First-principles data

Crystal & Symmetry & Case & experimental value & Method & Volume [Å³/atom] \\
\hline
ordered In0.2Ga0.8Sb & No. 8 & - & - & GGA-PBEsol & 29.7 \\
Ti4MoCu3 & P4/mmm & -1.6% uniaxial strain along [100] & - & GGA-PBEsol & 14.4 \\
Np2Se5 & No. 137 & - & volume = 22.57 Å³/atom (100 K, diffraction) & GGA-PBEsol & 21.5 \\
MnFeCoNi & I-4m2 & - & - & SevenNet-l3i5 (machine-learned potential) & 11.2 \\
PdNiGe2 & No. 99 & - & - & GGA-PBEsol & 14.2 \\
MgLa2CoC & P4/mmm & at 4 GPa & - & MACE-MPA-0 (machine-learned potential) & 20.7 \\
pentaniobium trisilicide & No. 140 & uniaxial [100] strain of -1.5% & unstrained Nb5Si3 (I4/mcm): volume = 15.91 Å³/atom (diffraction) & PET-OMAD-S (machine-learned potential) & 15.7 \\
CoPtPd2Si5 & No. 156 & uniaxial [0001] strain of -3% & - & PET-MAD-S 1.6 (machine-learned potential) & 15.1 \\
zinc monoselenide & No. 166 & - & ZnSe (F-43m): volume = 22.76 Å³/atom (diffraction) & rev-vdW-DF2 & 25.2 \\
sulfur(IV) oxide & No. 41 & at p = 1 GPa & SO2 (Aea2) at ambient pressure: volume = 18.45 Å³/atom (143 K, diffraction) & PBEsol+D3 & 13.9 \\
CdAl2C & No. 194 & - & - & rMS-RPBEl & 14.6 \\
MgHg3S3Te & No. 156 & - & - & GGA-PBEsol & 26.9 \\
Ga6As3P2Sb & No. 8 & - & - & PET-MAD-S 1.6 (machine-learned potential) & 23.0 \\
Sr2SnO4 & P42/ncm & +1% uniaxial strain along [001] & - & r²SCAN & 15.0 \\
In3GaAs2Sb2 & No. 38 & +2% biaxial strain parallel to (010) & - & r²SCAN & 31.1 \\
Y2PdMn3Sn4 & No. 115 & - & - & PET-OMat-S (machine-learned potential) & 22.0 \\
Ta2Cr3Fe & No. 166 & - & - & PET-OMat-S (machine-learned potential) & 13.6 \\
TaWMo4CuIr & No. 25 & - & - & HISS & 15.1 \\
UNi5 & F-43m & - & - & GAM & 13.2 \\
Fe9Ge & No. 12 & uniaxial [001] strain of +0.8% & - & MACE-MPA-0 (machine-learned potential) & 12.0 \\
Ag2HgZrS2Te2 & No. 5 & - & - & PET-MAD-S 1.6 (machine-learned potential) & 28.9 \\
AlB2-type molybdenum diboride & - & +1.5% biaxial strain parallel to (11-20) & unstrained MoB2 (P6/mmm): volume = 8.14 Å³/atom (diffraction) & r2SCAN-L & 9.0 \\
RhPdP & P4/nmm & - & - & HSE & 14.2 \\
TiNbCo5Pt & Pmm2 & - & - & mBEEF & 11.8 \\